With HSE06 hybrid DFT, we obtain for Fr2O4Pu (I4/mmm, #139) a theoretical least direct gap of 2.49 eV. Calculations on Cl2Cr3H6NiO6 (R-3m, #166) with HSE06 hybrid DFT yield a theoretical least direct gap of 3.80 eV. With HSE06 hybrid DFT, we obtain for BaNiO6Re (C2, #5) a theoretical least direct gap of 2.74 eV and a theoretical band gap with spin-orbit coupling of 2.55 eV. With HSE06 hybrid DFT, we obtain for Br6ISV3 (Cm, #8) a theoretical least direct gap of 2.11 eV and a theoretical band gap with spin-orbit coupling of 2.04 eV. Calculations on KN2 (C2/m, #12) with HSE06 hybrid DFT yield a theoretical least direct gap of 1.42 eV. Calculations on AgBi2S6Sb (R3, #146) with HSE06 hybrid DFT yield a theoretical least direct gap of 1.47 eV, a theoretical band gap with spin-orbit coupling of 1.23 eV and a theoretical least direct gap with spin-orbit coupling of 1.36 eV. Calculations on Ag3BrCl4 (Cc) with HSE06 hybrid DFT yield a theoretical least direct gap of 0.50 eV. With HSE06 hybrid DFT, we obtain for Bi2KLi4Tl (P4/mmm, #123) a theoretical least direct gap of 0.34 eV and a theoretical band gap with spin-orbit coupling of 0.00 eV. With HSE06 hybrid DFT, we obtain for BaYb(CN2)Cl2 (Cm) a theoretical least direct gap of 2.84 eV, a theoretical band gap with spin-orbit coupling of 2.17 eV and a theoretical least direct gap with spin-orbit coupling of 2.22 eV. Calculations on Mg8SiSn3 (Pm-3m, #221) with HSE06 hybrid DFT yield a theoretical least direct gap of 0.34 eV, a theoretical band gap with spin-orbit coupling of 0.20 eV and a theoretical least direct gap with spin-orbit coupling of 0.20 eV. With HSE06 hybrid DFT, we obtain for WMoTe4 (P-6m2) a theoretical least direct gap of 1.28 eV, a theoretical band gap with spin-orbit coupling of 0.85 eV and a theoretical least direct gap with spin-orbit coupling of 0.92 eV. Calculations on Br6MgTlU (P-31c, #163) with HSE06 hybrid DFT yield a theoretical least direct gap of 2.93 eV. Calculations on F8K2PaRb (I-4m2, #119) with HSE06 hybrid DFT yield a theoretical least direct gap of 6.76 eV, a theoretical band gap with spin-orbit coupling of 6.56 eV and a theoretical least direct gap with spin-orbit coupling of 6.56 eV. With HSE06 hybrid DFT, we obtain for F2Na5O4Tc (Amm2, #38) a theoretical least direct gap of 2.92 eV. Calculations on Ca2V2O7 (calcium pyrovanadate) (P-1, #2) with GW (G₀W₀@r²SCAN) yield a theoretical least direct gap of 5.20 eV, a quasiparticle weight at valence top of 0.74 and a quasiparticle weight at conduction bottom of 0.73. When it is measured, the band gap is 2.67 eV (powder, UV-visible absorption edge). With HSE06 hybrid DFT, we obtain for F6PoTc (C2/m, #12) a theoretical least direct gap of 2.00 eV. Calculations on Br6MnNpRb (P-31c, #163) with HSE06 hybrid DFT yield a theoretical least direct gap of 3.83 eV. Calculations on TlPb2Br5 (thallium dilead pentabromide) (I4/mcm, #140) with HSE06 hybrid DFT yield a theoretical least direct gap of 3.77 eV, a theoretical band gap with spin-orbit coupling of 3.12 eV and a theoretical least direct gap with spin-orbit coupling of 3.26 eV. With r²SCAN+rVV10, we obtain for Cl3HSn (P2_1/c, #14) a theoretical least direct gap of 3.89 eV and a theoretical band gap with spin-orbit coupling of 3.78 eV. Calculations on La2ZnTi3O10 (I-4m2) with HSE06 hybrid DFT yield a theoretical least direct gap of 3.82 eV and a theoretical band gap with spin-orbit coupling of 3.67 eV. With HSE06 hybrid DFT, we obtain for Tl3VO4 (thallium(I) orthovanadate) (Imm2, #44) a theoretical least direct gap of 3.58 eV, a theoretical band gap with spin-orbit coupling of 3.23 eV and a theoretical least direct gap with spin-orbit coupling of 3.44 eV. With HSE06 hybrid DFT, we obtain for NpO4Pm (P4/mbm, #127) (remark: 4f levels left out) a theoretical least direct gap of 2.99 eV. Calculations on Ag2EuSe4Si (I222, #23) with HSE06 hybrid DFT yield a theoretical least direct gap of 0.87 eV. Calculations on C16H10F4I2N6O2 (P-1, #2) with HSE06 hybrid DFT yield a theoretical least direct gap of 3.68 eV, a theoretical band gap with spin-orbit coupling of 3.48 eV and a theoretical least direct gap with spin-orbit coupling of 3.62 eV.